Relaxed structures from a DFT study of Ag on Bi's site in SrBi2Ta2O9 (Cmc21)

They can include metastable forms and reference structures, such as a clean host or a free molecule. Learned potentials proposed many of the starting structures, and made any amorphous part.

A periodic cell (1 Ag, 15 Bi, 72 O, 8 Sr and 16 Ta atoms, charge +4), relaxed in HSE06:
112
Lattice="0 0 -11.1166 0 11.1055 -5.5583 12.5713 -2.7764 0" pbc="T T T"
O 10.548 8.339 -15.488
O 1.688 8.309 -15.434
O 6.247 8.476 -15.009
O 8.666 4.516 -14.145
O 3.912 7.34 -14.129
Ta 10.497 4.152 -14.004
O 0.036 6.662 -14.022
Ta 2.074 6.91 -13.97
Sr 0.01 9.701 -14.04
Bi 7.438 6.938 -13.559
Bi 4.977 9.619 -13.44
Bi 4.931 3.919 -13.341
O 10.491 2.665 -12.745
O 2.279 5.403 -12.724
O 10.881 5.494 -12.652
O 10.421 8.249 -12.739
O 1.706 8.255 -12.623
O 6.631 2.882 -12.374
O 6.236 8.267 -12.296
O 6.348 5.52 -12.234
O 8.713 0.862 -11.402
O 3.933 3.234 -11.369
Ta 10.523 1.313 -11.26
O 0.102 4.36 -11.342
Ta 10.62 6.948 -11.25
O 12.568 7.215 -11.343
O 3.947 9.323 -11.252
Sr 12.561 -1.47 -11.235
Ta 2.088 4.049 -11.226
O 8.657 6.54 -11.246
Sr 0.015 6.868 -11.248
Ta 2.107 9.696 -11.232
O 6.909 2.996 -11.023
Bi 7.423 -1.09 -10.672
Ag 4.907 1.396 -10.579
Bi 7.572 4.942 -10.621
Bi 4.89 7.27 -10.637
O 1.99 -0.013 -9.964
O 10.582 2.744 -9.983
O 2.199 5.534 -9.96
O 10.47 8.365 -9.952
O 10.935 -0.031 -9.889
O 1.637 2.757 -9.872
O 10.924 5.563 -9.908
O 1.658 8.326 -9.896
O 6.063 0.166 -9.531
O 6.21 8.486 -9.51
O 6.187 5.729 -9.408
O 3.96 1.717 -8.864
O 8.626 4.41 -8.918
O 8.619 -1.011 -8.616
Ta 10.442 -1.383 -8.475
Ta 2.056 1.351 -8.482
O 12.54 3.889 -8.543
Sr 0.007 4.126 -8.466
Ta 10.552 4.126 -8.513
Ta 2.089 6.934 -8.47
O 3.902 7.406 -8.533
O 0.058 1.129 -8.44
Sr 12.56 6.921 -8.429
Bi 4.913 9.652 -7.814
Bi 7.564 1.251 -7.734
Bi 4.948 4.142 -7.654
Bi 7.465 6.95 -7.696
O 2.2 -0.12 -7.2
O 10.428 2.703 -7.213
O 2.11 5.471 -7.201
O 10.476 8.248 -7.173
O 10.844 -0.055 -7.109
O 1.868 2.696 -7.111
O 10.745 5.469 -7.13
O 1.659 8.237 -7.103
O 6.27 2.722 -6.809
O 6.304 -0.124 -6.738
O 6.199 5.572 -6.659
O 6.273 8.416 -6.703
O 8.616 1.08 -5.823
O 3.967 3.918 -5.755
O 0.015 4.346 -5.832
O 12.542 7.094 -5.813
O 3.897 9.324 -5.789
Sr 0.012 1.414 -5.695
Ta 10.49 1.366 -5.69
Sr 12.555 4.132 -5.671
Ta 2.055 4.157 -5.666
O 8.595 6.638 -5.719
Ta 10.475 6.899 -5.669
Ta 2.034 9.648 -5.673
Bi 7.456 -1.279 -5.114
Bi 5.013 1.567 -4.979
Bi 4.924 7.168 -5.013
Bi 7.507 4.384 -4.948
O 2.115 0.039 -4.41
O 10.547 2.805 -4.407
O 2.059 5.584 -4.384
O 10.834 0.017 -4.336
O 1.708 2.793 -4.346
O 10.888 5.54 -4.331
O 6.29 0.112 -3.945
O 6.234 2.914 -3.854
O 6.244 5.738 -3.87
O 0.006 1.115 -3.025
O 3.917 1.827 -3.002
Ta 10.489 -1.405 -2.894
O 8.629 -1.007 -2.896
Ta 2.042 1.365 -2.89
Sr 0.002 4.143 -2.9
Bi 7.655 1.084 -2.353
O 2.098 -0.107 -1.644
O 10.963 -0.074 -1.56
O 1.646 2.693 -1.561
O 6.07 0.202 -1.092

A periodic cell (1 Ag, 15 Bi, 72 O, 8 Sr and 16 Ta atoms, charge +3, net moment 1 μB), relaxed in HSE06 with forces of up to 0.25 eV/Å left:
112
Lattice="0 0 -11.1166 0 11.1055 -5.5583 12.5713 -2.7764 0" pbc="T T T"
O 10.507 8.406 -15.481
O 1.69 8.382 -15.426
O 6.336 8.33 -15.049
O 8.637 4.476 -14.153
O 12.537 3.974 -14.125
O 3.923 7.271 -14.114
Ta 10.509 4.168 -13.996
Sr 12.533 6.901 -14.025
Ta 2.066 6.979 -14.007
Bi 7.505 6.803 -13.556
Bi 4.966 3.995 -13.379
Bi 5.017 9.504 -13.447
O 10.513 2.718 -12.717
O 1.971 5.539 -12.727
O 1.683 8.327 -12.656
O 10.436 8.269 -12.73
O 1.742 2.753 -12.644
O 10.848 5.512 -12.642
O 6.171 2.549 -12.409
O 6.346 5.438 -12.339
O 6.264 8.167 -12.311
O 3.933 4.049 -11.464
O 12.56 7.22 -11.362
Sr 12.559 -1.362 -11.28
O 8.646 1.039 -11.309
O 3.94 9.331 -11.325
Ta 10.453 1.383 -11.207
Ta 2.095 4.186 -11.226
O 0.021 4.36 -11.249
O 8.669 6.469 -11.215
Sr 0.017 6.909 -11.225
Ta 10.564 6.959 -11.225
Ta 2.118 9.716 -11.233
Ag 5.726 1.172 -11.02
Bi 7.718 4.622 -10.75
Bi 7.569 -1.403 -10.727
Bi 5.035 7.062 -10.704
O 2.084 0.065 -9.946
O 10.498 2.856 -9.938
O 2.11 5.639 -9.933
O 10.953 5.605 -9.871
O 1.694 8.388 -9.875
O 10.484 8.4 -9.947
O 10.873 0.012 -9.841
O 1.817 2.805 -9.84
O 6.198 -0.139 -9.648
O 4.833 2.281 -9.583
O 6.304 5.614 -9.542
O 6.249 8.41 -9.544
O 4.174 1.558 -8.765
O 8.68 4.641 -8.584
O 8.574 -1.052 -8.514
O 0.048 1.135 -8.471
Ta 1.889 1.364 -8.467
Sr 12.568 1.438 -8.476
Ta 10.51 4.213 -8.458
O 0.026 6.72 -8.513
O 3.939 7.389 -8.49
Ta 10.383 -1.359 -8.448
Ta 2.056 6.978 -8.444
Sr 0.016 9.769 -8.432
Bi 7.595 6.797 -7.853
Bi 4.914 9.395 -7.91
Bi 7.571 1.173 -7.789
Bi 4.96 4.239 -7.668
O 2.22 -0.034 -7.192
O 10.499 2.743 -7.186
O 2.124 5.512 -7.177
O 10.49 8.309 -7.172
O 10.887 -0.049 -7.105
O 1.816 2.737 -7.103
O 10.893 5.544 -7.082
O 1.667 8.316 -7.086
O 6.235 2.712 -6.944
O 6.285 -0.14 -6.766
O 6.269 5.554 -6.709
O 6.299 8.283 -6.715
O 8.639 1.067 -5.896
O 0.012 4.392 -5.814
O 8.644 6.657 -5.816
O 3.91 9.298 -5.814
Ta 10.519 1.399 -5.698
O 3.966 3.95 -5.749
Ta 2.06 4.187 -5.658
Sr 12.563 4.179 -5.664
Ta 10.512 6.951 -5.674
O 12.567 7.206 -5.74
Ta 2.086 9.719 -5.673
Sr 12.569 -1.364 -5.62
Bi 7.502 -1.293 -5.083
Bi 5.041 1.557 -5.065
Bi 5.017 7.068 -5.078
Bi 7.619 4.319 -5.031
O 2.062 0.07 -4.405
O 10.483 2.818 -4.404
O 2.039 5.627 -4.387
O 10.859 0.059 -4.329
O 1.701 2.84 -4.323
O 10.828 5.599 -4.318
O 6.326 0.128 -3.983
O 6.384 2.831 -4.032
O 6.339 5.669 -3.978
O 3.93 1.773 -3.093
O 8.632 -0.993 -3.016
O 0.005 1.205 -2.974
Ta 10.485 -1.345 -2.89
Ta 2.091 1.413 -2.891
Sr 0.002 4.192 -2.849
Bi 7.606 1.243 -2.492
O 2.096 -0.051 -1.627
O 10.863 -0.015 -1.528
O 6.406 -0.094 -1.209

A periodic cell (1 Ag, 15 Bi, 72 O, 8 Sr and 16 Ta atoms, charge +2), relaxed in HSE06 with forces of up to 0.15 eV/Å left:
112
Lattice="0 0 -11.1166 0 11.1055 -5.5583 12.5713 -2.7764 0" pbc="T T T"
O 10.507 8.412 -15.508
O 1.683 8.376 -15.435
O 6.325 8.346 -15.061
O 8.642 4.495 -14.153
O 12.529 3.962 -14.148
O 3.918 7.254 -14.123
Ta 10.51 4.175 -14.006
Sr 12.555 6.941 -14.028
Ta 2.069 6.976 -14.02
Bi 7.511 6.819 -13.578
Bi 5.034 9.543 -13.46
Bi 4.979 4.012 -13.377
O 10.497 2.708 -12.736
O 1.936 5.547 -12.736
O 1.682 8.327 -12.663
O 10.467 8.261 -12.748
O 1.759 2.758 -12.647
O 10.862 5.506 -12.645
O 6.359 5.452 -12.363
O 6.126 2.573 -12.331
O 6.27 8.174 -12.327
O 3.932 4.164 -11.483
O 8.65 1.005 -11.305
Sr 0.014 1.412 -11.251
O 0.011 4.364 -11.262
O 12.558 7.212 -11.348
O 3.939 9.341 -11.316
Ta 10.467 1.384 -11.219
Ta 2.1 4.193 -11.234
O 8.673 6.469 -11.236
Sr 0.019 6.911 -11.231
Ta 10.566 6.958 -11.23
Ta 2.117 9.71 -11.237
Ag 5.596 1.183 -10.911
Bi 7.719 4.618 -10.77
Bi 7.573 -1.345 -10.702
Bi 5.042 7.072 -10.719
O 2.079 0.049 -9.958
O 10.488 2.864 -9.964
O 10.475 8.407 -9.962
O 1.831 2.818 -9.858
O 2.079 5.641 -9.935
O 10.946 5.607 -9.873
O 1.683 8.382 -9.878
O 10.884 0.03 -9.85
O 6.306 5.61 -9.57
O 6.221 -0.114 -9.548
O 4.749 2.304 -9.523
O 6.257 8.41 -9.547
O 4.081 1.55 -8.557
O 8.677 4.626 -8.604
Ta 10.446 -1.36 -8.458
O 8.621 -1.043 -8.536
O 0.068 1.16 -8.526
Ta 2.005 1.376 -8.479
Sr 0.02 4.194 -8.476
Ta 10.513 4.201 -8.462
O 0.012 6.712 -8.515
Ta 2.064 6.976 -8.451
O 3.93 7.388 -8.506
Sr 0.013 9.766 -8.438
Bi 7.582 6.775 -7.851
Bi 4.937 9.414 -7.903
Bi 7.563 1.157 -7.802
Bi 4.984 4.136 -7.715
O 2.175 -0.037 -7.181
O 10.481 2.725 -7.203
O 2.119 5.512 -7.179
O 10.492 8.291 -7.194
O 10.908 -0.051 -7.102
O 1.78 2.745 -7.105
O 10.885 5.531 -7.085
O 1.66 8.311 -7.095
O 6.3 2.714 -6.873
O 6.3 -0.151 -6.74
O 6.268 5.518 -6.731
O 6.298 8.265 -6.727
O 8.65 1.033 -5.897
O 3.961 3.906 -5.778
O 0.007 4.405 -5.804
O 8.646 6.646 -5.823
O 12.566 7.201 -5.76
O 3.909 9.289 -5.815
Sr 0.017 1.404 -5.651
Ta 10.518 1.395 -5.698
Ta 2.066 4.178 -5.673
Sr 12.563 4.176 -5.67
Ta 10.51 6.952 -5.682
Ta 2.085 9.717 -5.682
Bi 7.526 -1.27 -5.056
Bi 5.06 1.549 -5.07
Bi 5.027 7.072 -5.104
Bi 7.611 4.306 -5.043
O 2.061 0.063 -4.403
O 10.465 2.829 -4.422
O 2.054 5.617 -4.394
O 10.867 0.057 -4.329
O 1.701 2.836 -4.327
O 10.837 5.609 -4.32
O 6.32 0.118 -3.952
O 6.378 2.836 -4.009
O 6.344 5.679 -3.996
O 3.93 1.759 -3.1
O 8.639 -0.993 -2.994
O 0.009 1.199 -2.978
Ta 10.492 -1.346 -2.892
Ta 2.094 1.41 -2.9
Sr 0.007 4.191 -2.861
Bi 7.545 1.249 -2.391
O 2.099 -0.053 -1.631
O 10.878 -0.025 -1.528
O 6.336 -0.086 -1.142

A periodic cell (1 Ag, 15 Bi, 72 O, 8 Sr and 16 Ta atoms, charge +1, net moment 1 μB), relaxed in HSE06 with forces of up to 0.10 eV/Å left:
112
Lattice="0 0 -11.1166 0 11.1055 -5.5583 12.5713 -2.7764 0" pbc="T T T"
O 10.446 8.404 -15.539
O 1.663 8.383 -15.44
O 6.274 8.384 -15.096
O 12.544 3.955 -14.153
O 8.644 4.579 -14.124
O 3.893 7.333 -14.131
Ta 10.477 4.202 -14.015
Ta 2.043 6.976 -14.027
Sr 12.568 6.978 -14.003
Bi 7.51 6.722 -13.494
Bi 4.975 9.497 -13.451
Bi 5.066 3.862 -13.405
O 10.518 2.721 -12.747
O 1.968 5.541 -12.737
O 1.656 8.314 -12.657
O 10.5 8.262 -12.744
O 1.646 2.757 -12.648
O 10.886 5.521 -12.638
O 6.39 2.644 -12.375
O 6.268 5.391 -12.371
O 6.229 8.165 -12.318
O 3.912 3.955 -11.593
O 8.677 0.986 -11.404
O 3.893 9.352 -11.397
O 0.026 4.404 -11.251
O 8.636 6.564 -11.347
O 12.555 7.197 -11.265
Sr 0.007 1.402 -11.196
Ta 10.477 1.386 -11.24
Ta 2.051 4.189 -11.247
Sr 12.564 4.169 -11.231
Ta 10.476 6.941 -11.231
Ta 2.055 9.727 -11.234
Ag 6.079 1.392 -10.895
Bi 5.001 7.103 -10.689
Bi 7.609 -1.377 -10.593
Bi 7.604 4.398 -10.635
O 10.444 2.855 -9.972
O 10.441 8.414 -9.96
O 2.101 0.054 -9.918
O 10.857 0.06 -9.864
O 1.814 2.828 -9.865
O 2.151 5.625 -9.948
O 10.867 5.603 -9.867
O 1.678 8.372 -9.874
O 6.364 2.834 -9.552
O 6.295 5.69 -9.588
O 6.203 8.465 -9.562
O 6.323 0.014 -9.532
O 12.539 -1.599 -8.576
O 8.635 -1.081 -8.587
O 12.557 3.919 -8.558
O 8.643 4.576 -8.574
Ta 10.525 -1.373 -8.45
Sr 12.565 1.396 -8.452
Ta 10.493 4.182 -8.457
O 3.903 7.414 -8.512
Ta 2.144 1.421 -8.444
Ta 2.061 6.978 -8.445
Sr 12.558 6.959 -8.45
O 3.929 1.767 -8.226
Bi 4.982 3.784 -7.958
Bi 7.495 6.732 -7.888
Bi 4.936 9.461 -7.865
Bi 7.574 1.147 -7.825
O 2.007 -0.044 -7.16
O 10.447 2.712 -7.195
O 2.072 5.509 -7.177
O 10.469 8.267 -7.199
O 10.852 -0.038 -7.086
O 1.602 2.757 -7.1
O 10.881 5.509 -7.086
O 1.64 8.306 -7.097
O 6.287 -0.183 -6.754
O 6.275 5.407 -6.765
O 6.236 8.209 -6.758
O 6.286 2.606 -6.734
O 8.638 0.997 -5.786
O 12.537 1.656 -5.753
O 3.885 3.73 -5.846
O 8.632 6.569 -5.787
O 12.563 7.216 -5.76
O 3.879 9.273 -5.822
Sr 12.559 -1.391 -5.679
Ta 10.483 1.396 -5.668
Ta 2.059 4.151 -5.694
Sr 12.561 4.17 -5.662
Ta 10.482 6.94 -5.681
Ta 2.061 9.74 -5.668
Bi 7.481 -1.281 -5.153
Bi 7.512 4.39 -5.166
Bi 5 1.559 -5.147
Bi 4.985 7.084 -5.128
O 2.14 0.075 -4.376
O 10.432 2.849 -4.4
O 2.1 5.604 -4.397
O 10.871 0.054 -4.302
O 1.647 2.821 -4.324
O 10.867 5.616 -4.314
O 6.33 0.14 -4.007
O 6.223 2.934 -3.994
O 6.254 5.655 -3.992
O 8.641 -0.969 -2.956
O -0.001 1.143 -2.99
O 3.895 1.928 -3
Ta 10.503 -1.367 -2.895
Ta 2.051 1.43 -2.891
Sr 12.559 1.438 -2.902
Bi 7.675 1.074 -2.487
O 2.101 -0.034 -1.616
O 10.92 -0.035 -1.533
O 6.314 -0.043 -1.171

A periodic cell (1 Ag, 15 Bi, 72 O, 8 Sr and 16 Ta atoms), relaxed in HSE06:
112
Lattice="0 0 -11.1166 0 11.1055 -5.5583 12.5713 -2.7764 0" pbc="T T T"
O 10.453 8.405 -15.538
O 1.666 8.377 -15.43
O 6.282 8.413 -15.101
O 12.55 3.936 -14.133
O 8.64 4.561 -14.109
O 3.9 7.32 -14.13
Ta 10.475 4.193 -14.011
Ta 2.056 6.959 -14.022
Sr 12.568 6.967 -14.001
Bi 7.523 6.727 -13.502
Bi 4.997 9.52 -13.457
Bi 4.971 3.978 -13.399
O 10.496 2.714 -12.749
O 2.013 5.515 -12.736
O 1.658 8.293 -12.65
O 10.473 8.253 -12.746
O 1.696 2.747 -12.638
O 10.882 5.51 -12.635
O 6.327 2.681 -12.407
O 6.286 5.437 -12.335
O 6.234 8.173 -12.332
O 8.667 0.991 -11.378
O 3.923 3.966 -11.429
O 3.894 9.357 -11.391
O 12.569 1.62 -11.276
O 8.643 6.554 -11.327
O 12.547 7.189 -11.294
Sr 0.01 1.407 -11.202
Ta 10.477 1.387 -11.235
Sr 12.566 4.147 -11.223
Ta 2.096 4.172 -11.226
Ta 10.486 6.938 -11.228
Ta 2.057 9.716 -11.239
Ag 6.056 1.428 -10.913
Bi 7.596 4.426 -10.686
Bi 5.028 7.095 -10.713
Bi 7.617 -1.33 -10.612
O 10.448 2.859 -9.965
O 10.453 8.411 -9.965
O 2.098 0.053 -9.92
O 10.859 0.057 -9.856
O 2.095 5.629 -9.937
O 10.882 5.603 -9.86
O 1.667 8.37 -9.871
O 1.758 2.819 -9.847
O 6.365 2.856 -9.567
O 6.298 5.686 -9.581
O 6.214 8.457 -9.572
O 6.325 0.049 -9.547
O 12.53 -1.619 -8.558
O 8.637 -1.08 -8.609
O 8.648 4.592 -8.568
Ta 10.523 -1.379 -8.451
Sr 12.564 1.399 -8.454
O 12.552 3.92 -8.532
Ta 10.487 4.184 -8.453
O 3.896 7.409 -8.513
Ta 2.139 1.417 -8.444
Ta 2.058 6.973 -8.443
Sr 12.562 6.967 -8.441
O 3.921 1.779 -8.261
Bi 4.997 3.801 -7.995
Bi 7.51 6.718 -7.88
Bi 4.943 9.459 -7.878
Bi 7.578 1.169 -7.843
O 2.015 -0.057 -7.167
O 10.439 2.709 -7.192
O 2.08 5.502 -7.174
O 10.466 8.263 -7.201
O 10.848 -0.046 -7.08
O 1.603 2.746 -7.088
O 10.882 5.509 -7.078
O 1.637 8.3 -7.086
O 6.314 -0.182 -6.777
O 6.298 2.627 -6.782
O 6.271 5.407 -6.766
O 6.244 8.218 -6.763
O 8.638 1.003 -5.776
O 12.539 1.654 -5.759
O 3.89 3.732 -5.832
O 8.637 6.597 -5.797
O 12.563 7.213 -5.753
O 3.881 9.28 -5.824
Sr 12.563 -1.396 -5.664
Ta 10.486 1.392 -5.666
Ta 2.067 4.144 -5.692
Sr 12.56 4.164 -5.656
Ta 10.48 6.94 -5.68
Ta 2.063 9.732 -5.665
Bi 7.5 4.332 -5.158
Bi 7.505 -1.27 -5.138
Bi 5.007 1.581 -5.127
Bi 5.02 7.088 -5.132
O 2.08 0.055 -4.385
O 10.437 2.85 -4.402
O 2.093 5.602 -4.398
O 10.879 0.057 -4.3
O 1.657 2.821 -4.312
O 10.866 5.612 -4.307
O 6.317 0.112 -4.003
O 6.286 2.871 -4.026
O 6.296 5.675 -4.002
O 3.901 1.789 -3.057
O 12.559 -1.623 -2.977
O 8.642 -0.963 -2.994
Ta 10.494 -1.364 -2.891
Ta 2.074 1.412 -2.893
Sr 0 4.193 -2.871
Bi 7.597 1.156 -2.521
O 2.086 -0.053 -1.616
O 10.898 -0.045 -1.524
O 6.284 -0.01 -1.187

A periodic cell (1 Ag, 15 Bi, 72 O, 8 Sr and 16 Ta atoms, charge -1, net moment 1 μB), relaxed in HSE06:
112
Lattice="0 0 -11.1166 0 11.1055 -5.5583 12.5713 -2.7764 0" pbc="T T T"
O 10.472 8.395 -15.532
O 1.666 8.371 -15.429
O 6.261 8.405 -15.118
O 12.545 3.927 -14.118
O 8.646 4.557 -14.121
O 3.9 7.288 -14.142
Ta 10.478 4.186 -14.015
Ta 2.064 6.955 -14.025
Sr 0.003 9.746 -13.999
Bi 7.529 6.739 -13.494
Bi 5.048 9.564 -13.506
Bi 4.989 3.989 -13.438
O 10.469 2.706 -12.746
O 2.01 5.511 -12.732
O 10.488 8.251 -12.746
O 1.683 2.745 -12.637
O 10.884 5.502 -12.637
O 1.67 8.291 -12.649
O 6.309 2.702 -12.435
O 6.264 8.206 -12.354
O 6.283 5.452 -12.345
O 3.924 3.946 -11.424
O 8.639 0.989 -11.335
O 12.549 1.615 -11.283
O 8.653 6.567 -11.348
O 12.556 7.184 -11.305
O 3.901 9.356 -11.349
Sr 0.007 1.398 -11.204
Ta 10.471 1.383 -11.233
Ta 2.105 4.162 -11.236
Sr 0.002 6.918 -11.224
Ta 10.491 6.932 -11.232
Ta 2.075 9.713 -11.24
Ag 5.755 1.447 -10.854
Bi 7.559 4.386 -10.681
Bi 5.032 7.141 -10.728
Bi 7.576 -1.269 -10.63
O 10.441 2.852 -9.964
O 10.471 8.399 -9.963
O 2.105 0.046 -9.921
O 10.86 0.051 -9.857
O 1.747 2.814 -9.854
O 2.072 5.612 -9.941
O 10.893 5.597 -9.865
O 1.666 8.363 -9.87
O 6.299 5.709 -9.591
O 6.232 8.481 -9.569
O 6.406 2.929 -9.46
O 6.301 -0.018 -9.443
O 12.545 -1.618 -8.555
O 8.653 -1.073 -8.587
O 8.665 4.609 -8.576
O 3.902 7.344 -8.558
Ta 10.516 -1.382 -8.452
Ta 2.143 1.415 -8.451
O 12.55 3.91 -8.534
Sr 0 4.169 -8.452
Ta 10.494 4.181 -8.455
Ta 2.075 6.963 -8.453
Sr 0.001 9.741 -8.444
O 3.928 1.785 -8.316
Bi 5.028 3.853 -8.012
Bi 7.536 1.189 -7.9
Bi 7.524 6.731 -7.905
Bi 4.999 9.514 -7.887
O 2.039 -0.056 -7.163
O 10.437 2.709 -7.189
O 2.079 5.499 -7.169
O 10.471 8.257 -7.196
O 10.862 -0.049 -7.078
O 1.625 2.743 -7.085
O 10.897 5.505 -7.078
O 1.659 8.293 -7.089
O 6.277 2.627 -6.766
O 6.302 5.392 -6.795
O 6.239 8.189 -6.774
O 6.292 -0.139 -6.749
O 8.643 0.997 -5.77
O 12.539 1.646 -5.761
O 3.89 3.746 -5.781
O 8.651 6.581 -5.805
O 3.898 9.294 -5.8
O 0.001 9.983 -5.756
Sr 12.569 -1.403 -5.667
Ta 10.482 1.384 -5.672
Ta 2.073 4.143 -5.689
Sr 12.569 4.153 -5.66
Ta 10.487 6.935 -5.682
Ta 2.077 9.725 -5.67
Bi 5.007 1.587 -5.153
Bi 7.507 4.328 -5.163
Bi 7.522 -1.213 -5.129
Bi 5.016 7.087 -5.149
O 2.074 0.052 -4.378
O 10.446 2.844 -4.402
O 2.071 5.6 -4.394
O 10.883 0.047 -4.301
O 1.651 2.815 -4.308
O 10.877 5.604 -4.308
O 6.303 0.136 -3.989
O 6.268 2.892 -4.04
O 6.305 5.675 -4.02
O 12.562 -1.627 -2.964
O 8.647 -1.002 -3.011
O 3.9 1.79 -3.035
Ta 10.488 -1.371 -2.895
Ta 2.077 1.41 -2.895
Sr 12.565 1.411 -2.875
Bi 7.547 1.198 -2.429
O 2.095 -0.054 -1.61
O 10.875 -0.049 -1.519
O 6.295 -0.106 -1.211

A periodic cell (1 Ag, 15 Bi, 72 O, 8 Sr and 16 Ta atoms, charge -2), relaxed in HSE06:
112
Lattice="0 0 -11.1166 0 11.1055 -5.5583 12.5713 -2.7764 0" pbc="T T T"
O 10.491 8.386 -15.525
O 1.669 8.365 -15.424
O 6.245 8.425 -15.149
O 3.908 7.271 -14.15
O 12.551 3.921 -14.101
O 8.652 4.556 -14.128
Ta 10.484 4.179 -14.019
Ta 2.081 6.953 -14.023
Sr 0.007 9.749 -13.996
Bi 5.091 9.601 -13.56
Bi 7.536 6.75 -13.479
Bi 5.029 3.969 -13.446
O 10.462 2.705 -12.739
O 2.028 5.505 -12.725
O 10.517 8.253 -12.745
O 1.679 2.741 -12.632
O 10.893 5.499 -12.637
O 1.687 8.288 -12.646
O 6.335 2.735 -12.365
O 6.277 8.232 -12.382
O 6.281 5.466 -12.337
O 3.923 3.896 -11.396
O 8.662 6.609 -11.381
O 8.634 1.008 -11.309
O 12.546 1.62 -11.289
O 3.915 9.356 -11.329
O 0.003 9.952 -11.308
Sr 0.003 1.386 -11.206
Ta 10.481 1.383 -11.229
Ta 2.103 4.157 -11.238
Sr 0.01 6.923 -11.224
Ta 10.493 6.927 -11.236
Ta 2.094 9.708 -11.239
Ag 4.955 1.496 -10.77
Bi 7.517 -1.181 -10.687
Bi 7.485 4.27 -10.7
Bi 5.06 7.163 -10.749
O 10.446 2.846 -9.956
O 10.506 8.388 -9.959
O 2.124 0.042 -9.927
O 10.871 0.047 -9.856
O 1.733 2.812 -9.857
O 2.073 5.603 -9.942
O 10.896 5.591 -9.865
O 1.674 8.359 -9.867
O 6.296 5.697 -9.602
O 6.261 8.486 -9.582
O 6.287 -0.002 -9.442
O 6.451 2.943 -9.369
O 8.664 -1.068 -8.56
O -0.001 1.158 -8.552
O 3.912 7.312 -8.58
Ta 10.496 -1.381 -8.453
Ta 2.13 1.409 -8.45
O 12.563 3.904 -8.542
Ta 10.496 4.181 -8.451
O 8.681 4.612 -8.538
Ta 2.087 6.957 -8.456
O 3.922 1.787 -8.351
Sr 0.003 4.167 -8.438
Sr 0.008 9.739 -8.45
Bi 7.455 1.239 -8.033
Bi 5.056 3.896 -8.021
Bi 7.538 6.714 -7.943
Bi 5.051 9.533 -7.925
O 2.058 -0.06 -7.161
O 10.46 2.708 -7.181
O 2.083 5.497 -7.165
O 10.487 8.253 -7.19
O 10.88 -0.05 -7.073
O 1.641 2.741 -7.076
O 10.929 5.504 -7.076
O 1.669 8.288 -7.089
O 6.267 -0.091 -6.769
O 6.257 2.629 -6.753
O 6.321 5.384 -6.81
O 6.239 8.158 -6.8
O 3.898 3.767 -5.755
O 8.669 6.556 -5.819
O 3.907 9.286 -5.796
O 0.015 9.978 -5.753
O 8.653 0.993 -5.723
Sr 0.001 1.367 -5.669
Ta 10.47 1.376 -5.676
O 12.554 1.639 -5.748
Ta 2.081 4.142 -5.682
Sr 0.005 6.915 -5.66
Ta 10.495 6.931 -5.684
Ta 2.089 9.714 -5.673
Bi 5.027 1.577 -5.176
Bi 7.519 4.321 -5.17
Bi 5.03 7.094 -5.169
Bi 7.539 -1.134 -5.148
O 2.084 0.051 -4.373
O 10.466 2.842 -4.396
O 2.064 5.6 -4.386
O 10.905 0.038 -4.298
O 1.664 2.807 -4.3
O 10.892 5.599 -4.306
O 6.29 0.151 -3.994
O 6.267 2.894 -4.034
O 6.32 5.674 -4.037
O 8.662 -1.044 -3.046
O 0.006 1.144 -2.954
O 3.912 1.785 -2.999
Ta 10.488 -1.374 -2.901
Ta 2.087 1.405 -2.893
Sr 12.568 1.406 -2.885
Bi 7.49 1.244 -2.316
O 2.109 -0.058 -1.603
O 10.869 -0.05 -1.515
O 6.323 -0.171 -1.239

The host's own cell (SrBi2Ta2O9), relaxed in DD-RSH-CAM with the lattice held:
{"group": "Cmc2_1", "cell": {"a": 25.143, "b": 5.553, "c": 5.558}, "sites": [["Bi", "8b", 0.2002, 0.2166, 0.4089], ["O", "4a", 0, 0.2902, 0.0392], ["O", "8b", 0.0669, 0.005, 0.7802], ["O", "8b", 0.0815, 0.4936, 0.2895], ["O", "8b", 0.1549, 0.1862, 0.0469], ["O", "8b", 0.248, 0.0305, 0.7188], ["Sr", "4a", 0, 0.2532, 0.5228], ["Ta", "8b", 0.082, 0.2479, 0.0233]]}
